Calculated properties

* In1 La1 N3 Sc1 (P2/m): r2SCAN meta-GGA harmonic mean of the directional hole effective masses 0.578 m₀
* N3 Sc2 Ti1 (I4/mmm): GGA-PBEsol density of electronic states g(E) within roughly 0.2 eV on either side of the Fermi level 0.215 states/eV per atom, G_Hill 184.7 GPa, Hill-averaged Young's modulus 439.9 GPa, C11 477.6 GPa, C12 124.1 GPa, C13 107.5 GPa
* HfSSe (P3m1): r²SCAN+D3(BJ) (remark: without LO-TO splitting) highest optical phonon frequency at Γ 378 cm^-1
* Ca2 N4 Sn1 Zr1 (P2/m), under 6 GPa pressure: HSE06 hybrid DFT d_max from Ca to its first coordination shell 2.461 Å, (V − V_0)/V_0 -3.306 %
* Au1 Cu1 (Pmma): GGA-PBEsol (remark: without LO-TO splitting) highest optical phonon frequency at Γ 199 cm^-1
* Pd1 Pt1 Rh1 Ta1 (I4̄m2): optPBE-vdW V/N 15.6 Å³/atom
* Au2 Nb1 (P6/mmm), under 12 GPa pressure: r2SCAN meta-GGA unit-cell edge length a 4.577 Å, c-axis lattice parameter 2.698 Å, density 16.52 g cm⁻³, average nearest-neighbour interatomic distance 2.661 Å; vs experimental value: Au2 Nb1 (P6/mmm) at ambient pressure: a = 4.61, c = 2.72 Å (diffraction)
* In1 Pd1 Pt1 (C2/m): HSE06 hybrid DFT V/N 16.6 Å³/atom
* W3Pt6Co2Cu (Cmmm): r2SCAN meta-GGA E_form -0.21 eV/atom
* Co1 Eu1 Ge3 (I4mm): N12 density of electronic states g(E) within roughly 0.2 eV on either side of the Fermi level 0.709 states/eV per atom, spin polarization near the Fermi level 52.66 %, highest spin magnetic moment among all atomic sites 6.513 μ_B
* Ba2 O5 W1 (Pnma), under uniaxial strain of +2.4% in the [100] direction: r2SCAN meta-GGA E(ε) − E(0) 2.628 meV/atom, uniaxial stress (tension positive) 2.111 GPa
* Ga1 Na1 O4 V1 (I4̄): DFT-LDA (remark: doubtful: it includes the strain energy of another functional's geometry) E_form -2.24 eV/atom
* Li7Zn (Fm-3m): r2SCAN meta-GGA density of electronic states g(E) within roughly 0.2 eV on either side of the Fermi level 0.452 states/eV per atom
* zircon-type HfSiO₄, (100) biaxial strain, ε = +1%: DFT-LDA V/N 10.7 Å³/atom; vs experimental value: unstrained HfSiO4 (I41/amd): volume = 10.73 Å³/atom (diffraction)
* La2Cl3I3 (P-6): r2SCAN meta-GGA calculated min. direct gap 3.136 eV
* Heusler MnRh2Ge (Fm-3m): HSE06 hybrid DFT V/N 13.8 Å³/atom
* ordered Al₂Se₁.₅S₁.₅ (Cm), +1% axial strain along [001] at fixed cross-section: evGW0@PBEsol calculated band-gap energy 2.52 eV
* Cu1 Ga1 Te4 Zn2 (I4̄2m), (100) biaxial strain, ε = -0.8%: AM05 E(ε) − E(0) 0.819 meV/atom, ⟨σ_∥⟩ (tension positive) -0.588 GPa
* rutile WO2 (P42/mnm), -1% biaxial strain in the (100) plane: TM density of electronic states g(E) within roughly 0.2 eV on either side of the Fermi level 0.236 states/eV per atom, E(ε) − E(0) 2.656 meV/atom, ⟨σ_∥⟩ (tension positive) -3.622 GPa
* O3 Ra4 S1 (C2/m): HISS average electron effective mass 0.33 m₀
* Ca1 Ga2 Pd1 Pt1 (I4̄m2), in the CaPdCuGa₂ lattice: GGA-PBEsol density of electronic states g(E) within roughly 0.2 eV on either side of the Fermi level 0.508 states/eV per atom, free-carrier plasma energy averaged over all directions 4.997 eV, ħω_p,ab 4.973 eV, ω_p ∥ c 5.043 eV, (ρλ)_avg over directions 12.34 10⁻¹⁶ Ω m², (ρλ)_ab 11.32 10⁻¹⁶ Ω m²
* ScInN2 (Pmma): vdW-DF-cx (remark: doubtful) harmonic mean of the directional hole effective masses 0.739 m₀
* CsCl-type CoGa, ε_biax = +3% in the (111) plane, all other strains zero: r²SCAN-L density of electronic states g(E) within roughly 0.2 eV on either side of the Fermi level 0.759 states/eV per atom, mean carrier speed at the Fermi energy 2.411 10⁵ m/s, E(ε) − E(0) 24.79 meV/atom, ⟨σ_∥⟩ (tension positive) 11.82 GPa
* thortveitite-type Sc₂Ge₂O₇ (C2/m), (100) biaxial strain, ε = +0.75%: HSE06+BSE lowest direct exciton binding energy 0.933 eV, photon energy of the first optically allowed exciton resonance 5.445 eV, RI at 589 nm (incl. excitons) 1.954; vs experimental value: unstrained Sc2Ge2O7 (C2/m): refractive index = 1.847
* Ba2LaAgF8 (I4/mmm): r2SCAN meta-GGA ε(0) 9.8
* β-cristobalite SiO₂ (I4̄2d), under uniaxial strain of -1% in the [110] direction: r²SCAN+rVV10 E(ε) − E(0) 0.491 meV/atom, uniaxial stress (tension positive) -0.471 GPa
* Sn3 Zn1 (I4/mmm): r2SCAN meta-GGA V/N 24.5 Å³/atom
* As3 Ga2 In2 P1 (Pmm2): PET-OMAD-S (machine-learned potential) E_form -0.24 eV/atom
* Br3 Cd1 Cl3 Rb1 Sb1 (P1), +1.6% axial strain along [100] at fixed cross-section: SCAN+rVV10 calculated band-gap energy 3.38 eV
* As1 Cu1 Ga2 Se2 (I4̄m2): HISS calculated min. direct gap 1.339 eV
* Au4 Ba1 In1 Zn1 (I4̄m2): HSE06 hybrid DFT bulk modulus B_0 75 GPa
* Co4 Si4 Ta1 Zr1 (Cmmm): SCAN V/N 12.7 Å³/atom